Computed values

LaAgF4 [No. 123] by DFT-LDA → calculated band gap 2.48 eV
MnPSe4 [No. 2] by rVV10 → magnetic moment 0.37 μ_B/atom
ordered Ta0.5Nb0.5Pt [No. 12], (001)-plane biaxial strain: +0.8% by r2SCAN meta-GGA → density of electronic states g(E) within roughly 0.2 eV on either side of the Fermi level 0.783 states/eV per atom, energy difference ΔE with respect to the unstrained lattice 3.103 meV atom⁻¹, mean in-plane stress (negative in compression) 3.723 GPa
NiCu2 [P-3m1], +0.75% uniaxial strain along [11-20] by CHGNet 0.3.0 (machine-learned potential) → energy difference ΔE with respect to the unstrained lattice 0.264 meV atom⁻¹, uniaxial stress (tension positive) 1.002 GPa
B2 PdAl [Pm-3m] by r2SCAN meta-GGA → density of electronic states g(E) within roughly 0.2 eV on either side of the Fermi level 0.299 states/eV per atom, average band velocity magnitude at EF 11.02 10⁵ m/s
cobalt distannide [No. 140] by OFR2 → density of electronic states g(E) within roughly 0.2 eV on either side of the Fermi level 0.491 states/eV per atom
lanthanum aluminum germanide [No. 187] by AM05+SOC → mean atomic volume 22.8 Å³ per atom [observed: LaAlGe (I41md): volume 23.23 Å³/atom (diffraction)]
ScInAl2N4 [No. 115], at a pressure of 15 GPa by DFT-LDA → calculated band gap 2.40 eV
ordered InP0.75As0.25 [No. 156] by HLE17 → calculated band gap 0.57 eV
ordered Sr0.25Ca0.75O [No. 221], (001)-plane biaxial strain: +1% by r2SCAN+D3(BJ)-ATM → frequency of the lowest Γ-point optical mode (negative values denote imaginary frequencies) 148.9 cm-1, average ε∞ 3.526, orientationally averaged refractive index in the long-wavelength limit 1.878, birefringence (ne − no) 0.003
KGaGeSeS3 [P1] by DFT-LDA → mean atomic volume 25.8 Å³ per atom
BaCaIrAgN [No. 74], (001)-plane biaxial strain: -1% by PET-OMat-S (machine-learned potential) → frequency of the lowest Γ-point optical mode (negative values denote imaginary frequencies) 15.30 cm-1
BaWSe4 [No. 141], (001)-plane biaxial strain: -1% by r2SCAN meta-GGA → cell length a 10.22 angstrom, c-axis lattice parameter 8.272 angstrom, crystallographic density Dx 4.899 g/cm^3, average nearest-neighbor distance 2.479 angstrom, minimum distance from Ba to its nearest neighbors 3.324 angstrom, longest Ba bond length in the first coordination shell 3.333 angstrom
Mg2Cd2ZnSe5 [No. 44] by GGA-PBEsol (remark: doubtful) → low-frequency dielectric constant 9.2
In2SnS [No. 122], (001)-plane biaxial strain: -1.5% by r2SCAN meta-GGA → out-of-plane strain ε⊥ for the (001) orientation 1.619 %
CaCu4P2 [R-3m] by r2SCAN meta-GGA → density of electronic states g(E) within roughly 0.2 eV on either side of the Fermi level 0.185 states/eV per atom